Compound & Space group & Case & Method & Result & expt. \\
\hline
Sr$_{2}$HgGa$_{2}$O$_{6}$ & R$\bar{3}$m, no. 166 & - & DFT-PBEsol & E$_{form}$ -1.75 eV/atom & - \\
LaAgOS & P3m1 & at 1 GPa & DFT-PBEsol & cell volume per atom 21.2 Å³ per atom & LaAgOS (P4/nmm) at ambient pressure: volume = 18.74 Å³/atom (diffraction) \\